{"compound": "Tl2Li2SSe3", "space_group": "C2, monoclinic", "method": "r²SCAN", "m_e* [m₀]": 0.23}
{"compound": "IrO2", "space_group": "P42/mnm, tetragonal", "method": "HISS+SOC", "calculated band gap [eV]": 0.00, "measured": "band gap 0 eV (rutile, metallic, no gap)"}
{"compound": "Pt3Ni4Co2", "space_group": "C2/m, monoclinic", "method": "r²SCAN", "V/N [Å³ per atom]": 12.5}
{"compound": "Cd4SSeTe2", "space_group": "P3m1, trigonal", "method": "GGA-PBEsol", "lowest zone-centre optic mode frequency (negative when imaginary) [1/cm]": 23.11}
{"compound": "AuGeAs2", "space_group": "C2/m", "method": "GGA-PBEsol", "lowest zone-centre optic mode frequency (negative when imaginary) [1/cm]": 53.68}
{"compound": "Au2ScLuO6", "space_group": "P2/m, monoclinic", "method": "GGA-PBEsol", "calculated minimum direct band gap [eV]": 0.654}
{"compound": "BiSeBr", "space_group": "P21/m, monoclinic", "system": "+3.38% shear deformation between [010] and [100]", "method": "PBEsol+D3(BJ)", "calculated band gap [eV]": 1.12, "measured": "unstrained BiSeBr (Pnma): optical gap 1.5 eV (light polarised E parallel to c)"}
{"compound": "LaNa2CsBr6", "space_group": "R3, rhombohedral", "method": "PET-OMat-S (machine-learned potential)", "remark": "without LO-TO splitting", "ω_max(Γ) [1/cm]": 166}
{"compound": "Al4Ag", "space_group": "R-3m, rhombohedral", "system": "ε_[11-20] = -1%, uniaxial", "method": "r²SCAN", "lowest zone-centre optic mode frequency (negative when imaginary) [1/cm]": 73.33}
{"compound": "CuSrSeF", "space_group": "P4/nmm, tetragonal", "system": "ε_[110] = -2%, uniaxial", "method": "HSE", "remark": "without LO-TO splitting", "ω_max(Γ) [1/cm]": 310}
{"compound": "CsNO2", "space_group": "Imm2", "method": "SevenNet-0 (machine-learned potential)", "remark": "doubtful: the cell is unstable against strain in DFT", "modulus of rigidity (Hill average) [GPa]": 4.39, "Young's modulus E in the Hill approximation [GPa]": 11.99, "ν (Hill average)": 0.367, "aggregate compressional wave velocity V_P [km s⁻¹]": 2.706, "v_t (polycrystal) [km s⁻¹]": 1.242, "Debye temperature from elastic constants [K]": 140.4}
{"compound": "ZnAgRbS2", "space_group": "C2/c, monoclinic", "method": "HSE", "calculated minimum direct band gap [eV]": 2.202, "measured": "ZnAgRbS2 (alloy, I4/mmm): band gap 2.05 eV (UV-vis diffuse reflectance)"}
{"compound": "LuYO3", "space_group": "P2/m", "method": "GGA-PBEsol", "E_form [eV/atom]": -3.57}
{"compound": "AlIn3P2Sb2", "space_group": "Pmm2, orthorhombic", "method": "SCAN0", "calculated minimum direct band gap [eV]": 1.564}
{"compound": "RbTaOIBr3", "space_group": "P1", "method": "r2SCAN+D3(BJ)", "calculated band gap [eV]": 1.60}
{"compound": "RbCsHOCl", "space_group": "P1, triclinic", "method": "GAM", "remark": "without LO-TO splitting", "ω_max(Γ) [1/cm]": 3866}
{"compound": "Mg6GeO8", "space_group": "Fm-3m, cubic", "system": "ε_biax = -1.5% in the (001) plane", "method": "r²SCAN", "lowest zone-centre optic mode frequency (negative when imaginary) [1/cm]": 217.0, "average lattice thermal conductivity at 300 K [W m-1 K-1]": 18.02, "κ_L (⊥ c, 300 K) [W m-1 K-1]": 18.75, "phonon thermal conductivity along the c-axis at 300 K [W m-1 K-1]": 16.57, "orientation-averaged phonon thermal conductivity at 300 K for isotopically pure material [W m-1 K-1]": 18.62}
{"compound": "Al3Ga2O8", "space_group": "C2/m, monoclinic", "system": "ε_biax = +2% in the (010) plane", "method": "HSE", "density of electronic states g(E) within roughly 0.4 eV on either side of the Fermi level [states/eV per atom]": 0.308, "strain energy [meV atom⁻¹]": 8.815, "average in-plane stress (tensile positive) [GPa]": 7.004}
{"compound": "Pb3Cd2S2Se3", "space_group": "R3m", "method": "PET-OMat-S (machine-learned potential)", "V/N [Å³ per atom]": 26.2}
{"compound": "CuPtScMg", "space_group": "F-43m, cubic", "method": "optPBE-vdW", "density of electronic states g(E) within roughly 0.2 eV on either side of the Fermi level [states/eV per atom]": 0.626, "Fermi velocity averaged over the Fermi surface [10⁵ m/s]": 5.728}
{"compound": "BiAgFr2Br5Cl", "space_group": "I4mm, tetragonal", "method": "GAM", "m_e* [m₀]": 0.32}
{"compound": "Sn2In3", "space_group": "P-3m1, trigonal", "method": "r²SCAN", "remark": "without LO-TO splitting", "ω_max(Γ) [1/cm]": 122}
{"compound": "InHfSc2C", "space_group": "P4/mmm, tetragonal", "method": "HISS+SOC", "calculated band gap [eV]": 0.00}
{"compound": "hexagonal Na3Sb", "space_group": "P63/mmc", "method": "GGA-PBEsol", "lowest zone-centre optic mode frequency (negative when imaginary) [1/cm]": 46.10}